| crystal | space group | case | method | remark | result | measured |
|---|---|---|---|---|---|---|
| trigonal In3ScAl2N6 | P31m | - | AM05 | - | directional harmonic mean hole mass ⟨1/mh*⟩⁻¹ 0.555 mₑ | - |
| tetragonal HfWO5 | I4mm | - | revPBE | doubtful: it includes the strain energy of another functional's geometry | formation energy from the elements -2.44 eV per atom | - |
| tetragonal ordered Hf0.5Zr0.5O2 | P-4m2 | (001) biaxial strain, ε = -0.8% | GGA-PBE | - | static dielectric constant 78.1 | Hf0.5Zr0.5O2 (ferroelectric orthorhombic, Pca21): static permittivity = 40 (film, 10 nm, C-V measurement) |
| tetragonal TiCoAl2 | P4/mmm | - | GGA-PBEsol | - | V/N 13.6 Å³/atom | - |